Simulation summary

Formula; System; Functional; Result; experimental value
sinoite (disilicon dinitride oxide); at 3 GPa; PET-OMat-S (machine-learned potential); "average lattice thermal conductivity at 300 K 69.50 W m⁻¹ K⁻¹; average lattice thermal conductivity of the isotopically pure crystal at 300 K 70.52 W m⁻¹ K⁻¹"; -
A15 IrV3; -; DFT-r2SCAN; cell volume per atom 13.5 Å³ per atom; volume 13.70 Å³/atom (diffraction)